Computed values

HfPtSi (P63mc)
functional: HSE12
atomic volume: 16.8 Å^3/atom
lab value: HfPtSi (Pnma): volume = 15.91 Å³/atom (diffraction)

CaRu2GeAs (I4mm)
functional: HSE06 hybrid DFT
atomic volume: 17.8 Å^3/atom

KRb3Tl4S4 (P3m1)
functional: r2SCAN meta-GGA
atomic volume: 33.9 Å^3/atom

Ca2InSbO6 (#12)
functional: HSE06 hybrid DFT
atomic volume: 12.6 Å^3/atom

ordered Hf0.5Ti0.5Au (#99), at 2.5 GPa
functional: mBEEF
atomic volume: 17.3 Å^3/atom

LaSrMg4 (F-43m)
functional: mBEEF
atomic volume: 29.5 Å^3/atom

Lu3RhNi2 (#123)
functional: GGA-PBEsol
atomic volume: 17.5 Å^3/atom

YIrCoSi2 (#119)
functional: GGA-PBEsol
atomic volume: 15.3 Å^3/atom

ordered Ge0.375Si0.625 (#160), -0.8% uniaxial strain along [0001]
functional: GGA-PBEsol
atomic volume: 20.9 Å^3/atom

LaRhF6 (#148)
functional: GGA-PBEsol
atomic volume: 17.5 Å^3/atom

BeZn3Se4 (R3m)
functional: GGA-PBEsol
atomic volume: 21.0 Å^3/atom

ordered Cd0.125Zn0.875Se0.25Te0.75 (#25)
functional: r2SCAN meta-GGA
atomic volume: 27.8 Å^3/atom

CaMgCd2O4 (#65)
functional: HSE06 hybrid DFT
atomic volume: 12.3 Å^3/atom

Hf4CN2 (#119)
functional: rev-vdW-DF2
atomic volume: 13.5 Å^3/atom

Hf2MoSi6 (#21)
functional: GGA-PBEsol
atomic volume: 14.8 Å^3/atom

Ca2Pt2Ga (#71)
functional: BEEF-vdW
atomic volume: 22.0 Å^3/atom